Calculated properties

compound; space group; case; theory; remark; result; experimental value
Li2SO4·H2O; No. 4; using the r²SCAN-relaxed structure; r2SCAN with spin-orbit coupling; -; theoretical Eg^dir 6.48 eV; -
ReB4; P63/mmc; -; PBE0; -; "isotropic modulus of rigidity 261 GPa; tensile modulus (isotropic) 623 GPa; isotropic Poisson ratio ν 0.192; stiffness matrix element C11 640 GPa; stiffness matrix element C12 130 GPa; stiffness matrix element C13 116 GPa"; -
Heusler InHfPd2; -; -; SCAN; -; magnetic moment 0.00 μB per atom; -
dimercury difluoride (HgF); No. 139; -; r2SCAN; -; "unit-cell edge length a 3.670 Å; lattice parameter c 10.973 Å"; a = 3.66, c = 10.9 Å (calomel type (D3_1))
rock-salt sodium fluoride; -; -; RPBE; -; "longitudinal sound velocity 5.36 km s⁻¹; transverse speed of sound 3.20 km s⁻¹; Debye characteristic temperature 438 K"; longitudinal speed of sound 5.67 km/s (298 K), transverse speed of sound 3.34 km/s (rock salt, polycrystal), Debye temperature 492 K (cubic, single crystal)
paraelectric antimony sulphoiodide; -; -; RPBE; it relaxed far from the starting structure; cell volume per atom 48.6 A^3/atom; volume 29.73 Å³/atom (diffraction)
thenardite-type cadmium orthosilicate; -; -; PBE0; -; "isotropic modulus of rigidity 45.0 GPa; tensile modulus (isotropic) 120 GPa; isotropic Poisson ratio ν 0.338; stiffness matrix element C11 180 GPa; stiffness matrix element C12 60.1 GPa; stiffness matrix element C13 136 GPa"; -
YbTe; Fm-3m; -; vdW-DF-cx; -; "stiffness matrix element C33 124 GPa; stiffness matrix element C44 19.7 GPa; stiffness matrix element C66 19.7 GPa"; -